compound  space group  case  theory  remark  result  experiment
SmCr<sub>2</sub>Si<sub>2</sub>  I4/mmm  -  HSE06  -  largest spin moment on one atom 4.962 μB  -
Ag<sub>2</sub>HgSiSSe<sub>3</sub>  Cm  -  r2SCAN  -  mean electron effective mass 0.15 electron masses  -
Cu<sub>2</sub>SrGeS<sub>4</sub>  I-42m  -  SOGGA11  -  volume 20 Å³ per atom  Cu2SrGeS4 (P32): volume = 20.81 Å³/atom (diffraction)
C14H14N4O6  P-1  +3% uniaxial strain along [100], other dimensions held  rVV10  -  lowest optical phonon at the zone centre (negative if imaginary) 42.20 cm⁻¹  -
TaTi<sub>2</sub>  P6<sub>3</sub>/mmc  -  r2SCAN  -  density of states within about 0.4 eV of the Fermi level 1.634 states/eV per atom  -
Li<sub>2</sub>CuTaSe<sub>2</sub>S<sub>2</sub>  Fmm2  -  LDA  doubtful: it includes the strain energy of another functional's geometry  formation energy -0.9 eV per atom  -
Ta<sub>2</sub>C<sub>3</sub>  Cmcm  at the lattice parameters of Ta<sub>2</sub>B<sub>3</sub>  PBEsol  -  computed band gap 0.0 eV  -
ordered VCl<sub>0.5</sub>I<sub>2.5</sub>  Amm2  -  PBEsol+DMFT  -  largest lasting moment of a d shell in the paramagnet 2.092 μB; largest instantaneous moment of a d shell 2.443 μB  -
Cr<sub>2</sub>Ru  P-3m1  -  PBEsol  doubtful  density of states within about 0.2 eV of the Fermi level 1.265 states/eV per atom; spin polarisation near the Fermi level 31.09 %; shear modulus (Hill average) 91.09 GPa; Young's modulus (Hill average) 242.4 GPa; elastic constant C11 348.7 GPa; elastic constant C12 192.9 GPa  -
tristrontium tungstate  C2/m  (010) in-plane biaxial strain of +2%  WC  -  computed smallest direct gap 3.132 eV  -
TiTa<sub>3</sub>Co<sub>7</sub>Cu  P3m1  -  mBEEF  -  density of states within about 0.4 eV of the Fermi level 0.961 states/eV per atom; spin polarisation near the Fermi level 4.43 %; largest spin moment on one atom 1.463 μB  -
Cu3Ag6In2  C2/m  -  PBEsol  without LO-TO splitting  highest zone-center phonon frequency 176 cm⁻¹  -
La<sub>2</sub>Mn<sub>2</sub>O<sub>5</sub>  Pbam  -  HSE06  -  computed band gap 0.0 eV  -
Sc<sub>2</sub>AuIn  P4/mmm  -  HSE06  -  bulk modulus 86 GPa  -
VPt3Se5Te3  P3m1  -  HSE06  -  computed band gap 0.0 eV  -
Rh<sub>5</sub>Co  P-3m1  -  rVV10  -  formation energy 0.0 eV per atom  -
PtCoNiSi₆  Imm2, no. 44  -  MACE-MPA-0 (machine-learned potential)  -  formation energy -0.4 eV per atom  -
ZnMg<sub>5</sub>Se<sub>4</sub>Te<sub>2</sub>  P3m1  -  LDA  doubtful: it includes the strain energy of another functional's geometry  formation energy -1.0 eV per atom  -
MnNb<sub>2</sub>S<sub>4</sub>Se<sub>2</sub>  P3m1  FM state  rVV10  -  net magnetic moment 0.4 μB per atom  -
Ge<sub>3</sub>SSe<sub>5</sub>  P31m  at the lattice parameters of Pt<sub>3</sub>SSe<sub>5</sub>  rev-vdW-DF2  -  bulk modulus 78 GPa  -
YCuGeS3  P21/m  -  PBEsol  -  transverse speed of sound in a polycrystal 2.290 km/s; elastic Debye temperature 279.8 K  -
ordered Sn<sub>0.5</sub>Ge<sub>0.25</sub>Si<sub>0.25</sub>  R3m  -  r2SCAN  -  lattice constant a 4.290 Å; lattice constant c 42.27 Å; density 5.000 g/cm³; mean distance to the nearest neighbour 2.578 Å  -
Rh<sub>4</sub>Cu<sub>2</sub>In<sub>2</sub>BC  I4/mmm  -  HSE06  doubtful: it includes the strain energy of another functional's geometry  formation energy -0.3 eV per atom  -
NpAsTe  P4/nmm  +3% uniaxial strain parallel to [001]  r2SCAN+SOC  -  net magnetic moment 1.2 μB per atom  -
C4H12F4O2Se2Sn2  P-1  +1.2% uniaxial strain along [100]  HSE06+D3  -  lattice constant a 5.929 Å; lattice constant b 7.610 Å; lattice constant c 7.929 Å; density 2.915 g/cm³; mean distance to the nearest neighbour 1.409 Å; shortest distance from O to its first shell of neighbours 1.713 Å  -
hexaindium heptasulfide  P2<sub>1</sub>/m  (001) in-plane biaxial strain of +0.75%  BEEF-vdW  -  computed smallest direct gap 0.425 eV  unstrained In6S7 (P21/m): band gap = 0.75 eV (intrinsic dark conductivity)
Bi2O2Se  I4/mmm  +0.75% shear strain between [001] and [100]  LDA  -  energy relative to the unstrained cell 0.079 meV/atom; shear stress 0.167 GPa  -
SbAlBP<sub>3</sub>  Imm2  -  BLYP  -  density of states within about 0.2 eV of the Fermi level 0.194 states/eV per atom  -
Ba<sub>3</sub>Mn<sub>2</sub>FeO<sub>9</sub>  P3m1  (0001) in-plane biaxial strain of -0.75%  MACE-MPA-0 (machine-learned potential)  doubtful  volume 13 Å³ per atom  -
PuSi3  Pm-3m  -  r2SCAN  not the ground state  formation energy -0.3 eV per atom  -
LuZr<sub>8</sub>  P6/mmm  -  MACE-MPA-0 (machine-learned potential)  -  bulk modulus 92 GPa  -
Y<sub>4</sub>Ir<sub>7</sub>Ge<sub>6</sub>  Im-3m  -  vdW-DF3-opt1  -  formation energy -0.9 eV per atom  -